DFT results

Within r²SCAN, Li2RhP2 (P4/mbm, tetragonal) is found to have a mean atomic volume of 14.2 A^3/atom.
Within HSE, Na2ZnS2 (Ibam, orthorhombic) is found to have a calculated energy band gap of 3.49 eV.
Within r²SCAN+D4, AlSiS3 (P-31m, trigonal) (temperature: 300) is found to have a lattice thermal conductivity along the most conductive direction at 300 K (dispersion-corrected r2SCAN) of 18.8 W/(m K), a maximum-to-minimum directional phonon thermal conductivity ratio at 300 K from vdW-corrected r²SCAN of 11.5, a lattice contribution to the thermal conductivity at 300 K (directional average, single isotope per element, r2SCAN + BTE) of 13.19 W/(m K), a mean relative phonon linewidth at 300 K (dispersion-corrected r2SCAN) of 1.2 %, a relative weight of four-phonon processes in the scattering of heat-conducting phonons at 300 K (r2SCAN Boltzmann transport) of 4 % and a mean free path above which phonons carry half of the heat at 300 K (Boltzmann transport, r²SCAN) of 60.1 nm.
PbSn(PO4)2 (R-3, rhombohedral) was studied in GGA-PBEsol, where its mean atomic volume equals 12.3 A^3/atom.
AuAl8 (Cmmm) was studied in r²SCAN, where its total magnetic moment per atom equals 0.00 μB/atom.
Al2C (Fm-3m, cubic) was studied in r²SCAN, where its calculated energy band gap equals 0.00 eV.
Within r²SCAN, NaSbN2 (I-42d, tetragonal) is found to have a formation energy from the elements of 0.08 eV atom⁻¹.
YBiO2Br2 (Pmma) was studied in r²SCAN+rVV10, where its density equals 6.62 g cm⁻³, its formation energy with respect to competing phases equals 6 meV per atom and its cohesion energy equals 4.87 eV atom⁻¹.
Y3ScZn4 (Im-3m, cubic) was studied in r²SCAN, where its mean atomic volume equals 21.6 A^3/atom.
Within LDA, RbBiTi2O6 (Pm, monoclinic) (remark: without LO-TO splitting) is found to have a top zone-centre optical mode of 807 cm⁻¹.
Hf3SiO8 (Cm, monoclinic) was studied in r²SCAN, where its total magnetic moment per atom equals 0.00 μB/atom.
Within r²SCAN, Li3ZnSbO5 (Cm, monoclinic) is found to have a formation energy from the elements of -1.92 eV atom⁻¹.
NbTe4Br (C2/c, monoclinic) was studied in HSE, where its calculated energy band gap equals 0.70 eV.
Within HSE, GaSeCl (P2_1/m, monoclinic) is found to have a calculated energy band gap of 3.07 eV.
Rb2Ge2Se5 (Cmcm, orthorhombic) (gap: HSE06, wavelength: 589, thickness: 500) was studied in HSE06 (with r²SCAN's spin-orbit coupling added), where its calculated band gap in the presence of spin-orbit coupling equals 2.91 eV and its calculated lowest direct gap minus fundamental gap (SOC included) equals 0.00 eV.
In experiments on CrSBr (Pmmn), the band gap is 1.54 eV (FeOCl-type layered, scanning tunnelling spectroscopy). Within r²SCAN+rVV10, CrSBr (Pmmn, orthorhombic) is found to have a calculated energy band gap of 0.90 eV.